TaTiLuO<sub>6</sub> (Pna2<sub>1</sub>)
functional: HSE06
V/N: 11 Å³/atom

Al<sub>4</sub>InSb<sub>5</sub> (I-4)
functional: r2SCAN+rVV10
V/N: 30 Å³/atom

Sn<sub>3</sub>Co<sub>4</sub>MnTi<sub>3</sub>Sb (P-43m)
functional: r2SCAN
V/N: 17 Å³/atom

GeSi<sub>7</sub>C<sub>8</sub> (P-4m2)
functional: r2SCAN
V/N: 11 Å³/atom

AlCu<sub>3</sub>Si<sub>2</sub>B<sub>12</sub> (P4<sub>2</sub>/mmc)
functional: r2SCANh
V/N: 9 Å³/atom

Hf<sub>2</sub>NiS<sub>4</sub> (Cm)
functional: r2SCAN
V/N: 19 Å³/atom

orthorhombic CuGeO<sub>3</sub> (Pmma)
functional: r2SCAN
V/N: 12 Å³/atom
experiment: volume 11.98 Å³/atom (diffraction)

GeSiAs<sub>2</sub> (R3m)
functional: r2SCAN+rVV10
V/N: 24 Å³/atom

V<sub>2</sub>Be<sub>2</sub>MgO<sub>8</sub> (P-3)
functional: r2SCAN
V/N: 11 Å³/atom

GaLiTe<sub>2</sub> (Pna2<sub>1</sub>)
functional: r2SCAN+rVV10
V/N: 30 Å³/atom

PtNiO<sub>4</sub> (P4<sub>1</sub>22)
functional: r2SCAN+U
V/N: 12 Å³/atom

BeNi<sub>11</sub>Ge<sub>4</sub> (I4/mmm)
functional: r2SCAN
V/N: 11 Å³/atom

LiInO2 (R-3m)
functional: HSE06
V/N: 11 Å³/atom

W<sub>6</sub>Cs<sub>2</sub>Br<sub>3</sub>Cl<sub>11</sub> (R3)
functional: r2SCAN
V/N: 31 Å³/atom

DyGaTe (P-3m1)
functional: r2SCAN+rVV10
V/N: 28 Å³/atom

VCu<sub>2</sub>KTe<sub>4</sub> (Ama2)
functional: r2SCAN+rVV10
V/N: 29 Å³/atom

Th<sub>2</sub>PbO<sub>2</sub> (I4/mmm)
functional: r2SCAN
V/N: 21 Å³/atom

Nb<sub>3</sub>O (R-3c)
functional: r2SCAN
V/N: 15 Å³/atom

AuAlSnTe4 (C2)
functional: HSE06+D3
V/N: 31 Å³/atom

PtCoFe<sub>2</sub> (P4/mmm)
functional: r2SCAN
V/N: 13 Å³/atom

Cs<sub>4</sub>Al<sub>2</sub>O<sub>6</sub> (C2/m)
functional: r2SCAN0
V/N: 21 Å³/atom

tetragonal HgGa2SiAs4 (I-4, tetragonal)
functional: r2SCAN+rVV10
V/N: 23 Å³/atom

Re<sub>3</sub>Zr<sub>3</sub>O (Fd-3m)
functional: r2SCAN
V/N: 16 Å³/atom

rock-salt CaO (Fm-3m)
functional: HSE06
V/N: 14 Å³/atom
experiment: volume 13.94 Å³/atom (298 K, diffraction)

Li3MgBiSe (R3m)
functional: r2SCAN+rVV10
V/N: 22 Å³/atom

IrY<sub>3</sub>O<sub>6</sub> (R-3)
functional: r2SCAN
V/N: 13 Å³/atom

Zr<sub>3</sub>S<sub>4</sub> (R3m), without spin polarization
functional: r2SCAN
V/N: 20 Å³/atom

IrSi<sub>2</sub> (Fm-3m)
functional: r2SCAN+rVV10
V/N: 15 Å³/atom

CrPdF<sub>6</sub> (P-1)
functional: r2SCAN+U
V/N: 12 Å³/atom

GaNiTa (F-43m)
functional: r2SCAN
V/N: 15 Å³/atom

ScCu<sub>3</sub>Se<sub>3</sub> (R-3)
functional: r2SCAN+rVV10
V/N: 18 Å³/atom

As<sub>2</sub>O<sub>2</sub>S (P2<sub>1</sub>/c)
functional: r2SCAN+rVV10
V/N: 19 Å³/atom